Experimentally, KF (Fm-3m) has a highest zone-centre phonon of 185.8 cm⁻¹. vdW-DF3-opt2 gives carobbiite (potassium fluoride) (remark: without LO-TO splitting) an ω_max(Γ) of 194 1/cm. revPBE+D3 gives antigorite (Mg48Si34O147H62) a bulk modulus of 67 GPa. Experimentally, TlAgSe2 (P-31m) has a volume of 28.01 Å³/atom (diffraction). GGA-PBE predicts that TlAgSe2 (P-31m) has an atomic volume of 29.4 Å³/atom. r²SCANh gives CdTbCsSe3 (Cmcm, #63) a heat of formation of -1.66 eV/atom. r²SCAN+rVV10 gives rubidium cobalt fluoride (Pm-3m, #221) a heat of formation of -2.65 eV/atom. revPBE+D3 gives B1 chromium mononitride (remark: the same as without the splitting, since it is a metal in revPBE+D3) a highest phonon frequency as q → 0 including the nonanalytic term of 559 1/cm. Experiment gives LuPd3 (Pm-3m) a = 4.029 Å (diffraction). SCAN gives LuPd3 (Pm-3m) a unit-cell parameter a of 4.028 angstrom. When Zn2P2S6 (C2/m) is measured, the band gap is 3.4 eV. G0W0@HSE06 gives zinc phosphorus trisulfide (C2/m, #12) (lattice parameters and atomic positions from r2SCAN+rVV10) a calculated band gap of 3.74 eV.